Simulation summary

GGA-PBE predicts that Zr2ZnGa7 in Immm has a modulus of rigidity (G) of 44 GPa and a Young's modulus E of 113 GPa. GGA-PBE predicts that RbMnF4 in P2 has a magnetic moment of 0.67 μB/atom. r²SCAN gives BeAlF5 in P4/n a cell volume per atom of 9.8 Å³/atom. r²SCAN predicts that BaCoO3 in R-3m has a cell volume per atom of 12.4 Å³/atom. Experimentally, BaCoO3 (P-6m2) has a volume of 13.11 Å³/atom (diffraction). r²SCAN gives K2RuSbO6 in R-3 a largest atomic magnetic moment of 1.38 Bohr magnetons, a saturation magnetization of 0.00 T and a min(E_non-FM) − EFM of -260 meV per magnetic atom. HSE gives SrBiO2Cl in Cmcm a calculated band gap of 4.51 eV. In the lab, SrBiO2Cl (Cmcm) shows a band gap of 3.5 eV (powder). r2SCAN+rVV10 predicts that CdSnSBr2 in Cmcm has a mass density of 5.19 g/cc, a signed distance to the hull of all other phases (positive above) of -5 meV per atom and a cohesion energy of 3.01 eV atom⁻¹. When CdSnSBr2 (orthorhombic) is measured, the density is 5.227 g/cm³ (calculated from X-ray cell). PBEsol+DMFT at 600 K with a fixed double counting predicts that Ni2FeSe4 in Fd-3m (double counting: fixed, kelvin: 600) has a smaller of the magnetic-ion shares of the valence and conduction band edge states in DMFT, taken as 0 when no gap exists or a wide band sets it of 0.0 %.